| Crystal | Space group | Case | observed | Theory | Atomic volume [Å3/atom] |
|---|---|---|---|---|---|
| Ba2NbO6Sc | #38 | - | - | MACE-MPA-0 (machine-learned potential) | 14.7 |
| C6Si5Sn | #156 | +0.75% biaxial strain in the (10-10) plane | - | PET-MAD-S 1.6 (machine-learned potential) | 11.4 |
| 4H-CSi | #186 | at 4 GPa | CSi (51-layer polytype, R3m) at ambient pressure: volume = 10.34 Å³/atom (diffraction) | RPBE | 10.5 |
| ordered Ba0.5Sr0.5TiO3 | #123 | at 3 GPa | - | DFT-PBE | 12.4 |
| IrMg3 | #194 | - | volume = 18.43 Å³/atom (diffraction) | DFT-PBE | 18.8 |
| CNTi2 | #166 | -2.4% uniaxial strain along [1-100] | - | GFN1-xTB (tight binding) | 9.4 |
| HgTiV | #107 | - | - | PET-OMat-S (machine-learned potential) | 17.2 |
| ordered Y2Hf0.5Zr0.5O5 | #38 | +2.25% biaxial strain in the (100) plane | - | SevenNet-0 (machine-learned potential) | 16.4 |